formula	symmetry	case	theory	remark	result	expt.
VPd3	Pm-3m, no. 221	+1.5% uniaxial strain along [111]	DFT-r2SCAN	not the ground state	volume 14.7 Å³/atom	unstrained VPd3 (I4/mmm): volume 14.34 Å³/atom (diffraction)
Pd9Al2Cd	P-3m1, no. 164	-	DFT-PBEsol	-	bulk modulus 183 GPa	-
In2CuGa3O6	C2/m, no. 12	-	MACE-MPA-0 (machine-learned potential)	-	bulk modulus 134 GPa	-
HgBe2S2Se	R3m, no. 160	-	DFT-PBEsol	-	hole mass (harmonic mean over directions) 0.238 m_e; shear modulus (Hill average) 34.34 GPa; Young's modulus (Hill average) 88.97 GPa; elastic constant C11 107.7 GPa; elastic constant C12 44.63 GPa	-
MgInAlSeS3	P1, no. 1	-	PET-OMAD-S (machine-learned potential)	-	transverse speed of sound in a polycrystal 2.254 km/s; elastic Debye temperature 258.6 K	-
CdBeZn2S4	P3m1, no. 156	-	PET-OMat-S (machine-learned potential)	-	bulk modulus 67 GPa	-
InGaS2Se	Cm	-	MACE-MPA-0 (machine-learned potential)	-	energy of formation -0.58 eV/atom	-
RbMg4P3	P4/mmm, no. 123	-	DFT-PBEsol	-	volume 23.9 Å³/atom	-
Pb6S3Se2Te	C2/m, no. 12	-	PET-MAD-S 1.6 (machine-learned potential)	-	volume 29.2 Å³/atom	-
niobium digermanide (NbGe2)	Fddd, no. 70	-	DFT-PBEsol	without LO-TO splitting	top optical phonon 279 cm-1	-
V2MoRe	F-43m, no. 216	-	DFT-r2SCAN	-	lowest optical phonon at the zone centre (negative if imaginary) 209.6 cm⁻¹	-
KCdPO4	I-4	-	GW (G0W0 from r2SCAN)	-	computed smallest direct gap 6.417 eV	-
α-VIr	Cmmm, no. 65	-1.5% uniaxial strain along [100]	SevenNet-l3i5 (machine-learned potential)	doubtful: it relaxed to a cell whose proportions differ from the given one's by over 8%	lowest optical phonon at the zone centre (negative if imaginary) 38.15 cm⁻¹	-
silica (SiO2)	Ibam, no. 72	-3.6% uniaxial strain along [100]	PET-OMAD-S (machine-learned potential)	-	volume 12.8 Å³/atom	unstrained SiO2 (P3121): volume 12.58 Å³/atom (diffraction)
calcium peroxide (CaO2)	C2/c, no. 15	-3% biaxial strain in the (001) plane	DFT-PBEsol	-	lowest optical phonon at the zone centre (negative if imaginary) 171.6 cm⁻¹; mean lattice thermal conductivity at 300 K 15.27 W/(m K); mean lattice thermal conductivity at 300 K with a single isotope of each element 15.48 W/(m K)	-
Al3As2Sb	P3m1, no. 156	-	DFT (LDA)	without LO-TO splitting	top optical phonon 375 cm-1	-
wurtzite BeO	P63mc	+5.4% shear strain between [0001] and [1-100]	Tersoff (force field)	-	energy relative to the unstrained cell 10.97 meV/atom; shear stress 8.692 GPa	-
Ti4Ta4CrMo	P-1, no. 2	-2.4% biaxial strain in the (001) plane	PET-MAD-S 1.6 (machine-learned potential)	-	lowest optical phonon at the zone centre (negative if imaginary) 87.55 cm⁻¹	-
TiSnO4	I41md, no. 109	-	r2SCAN+D3(BJ)-ATM	-	mean electronic relative permittivity 5.354; long-wavelength refractive index (mean over directions) 2.314; birefringence (extraordinary less ordinary index) 0.149	-
Mg2GeO4	Imma	-	HLE16	doubtful	hole mass (harmonic mean over directions) 4.018 m_e	-
gadolinium orthogallate (GdGaO3)	R3c, no. 161	-	AM05+U+SOC	doubtful: it includes the strain energy of another functional's geometry	energy of mixing from Ga2O3 and Gd2O3 in the R-3c structure -14.31 meV/atom	-
RuCoPbO6	P312	at 6 GPa	DFT-r2SCAN	-	lattice constant a 4.960 Å; lattice constant c 4.577 Å; density 7.886 g/cm³; mean distance to the nearest neighbour 1.910 Å; shortest distance from Co to its first shell of neighbours 1.866 Å; longest distance from Co to its first shell of neighbours 1.866 Å	-
Pd4Zn2InSn	P4/mmm	-	DFT-r2SCAN	-	density of states within about 0.2 eV of the Fermi level 0.332 states/eV per atom	-
W2GaC	P63/mmc	at 1.5 GPa	revTPSS	-	volume 12.9 Å³/atom	-
Hg4S3Te	Amm2	on the lattice of Cd4S3Te	OFR2	-	computed band gap 0.00 eV	-
NiBiIn4	P4/mmm	-	DFT (LDA)	without LO-TO splitting	top optical phonon 189 cm-1	-
IrRh2Al3	Cmmm, no. 65	-	PBEsol+DMFT	-	computed band gap 0.00 eV	-
HfGeO4	Cmmm	+1% biaxial strain in the (001) plane	rMS-RPBEl	-	computed band gap 1.82 eV	-
FeGa	Pm-3m	-	rSCAN	-	energy of formation 0.08 eV/atom	-
LaNiGe	I41md, no. 109	-	PBEsol+DMFT	-	largest lasting moment of a d shell in the paramagnet 0.073 μB; largest instantaneous moment of a d shell 1.010 μB; mass enhancement of the quasiparticles 1.184	-
InPbI2Br	Cm	-	PET-MAD-S 1.6 (machine-learned potential)	-	lowest optical phonon at the zone centre (negative if imaginary) 13.77 cm⁻¹	-
Zr2Pb2CGe3	Pmm2, no. 25	-	optB86b-vdW	doubtful: it relaxed to a cell whose proportions differ from the given one's by over 8%	volume 26.3 Å³/atom	-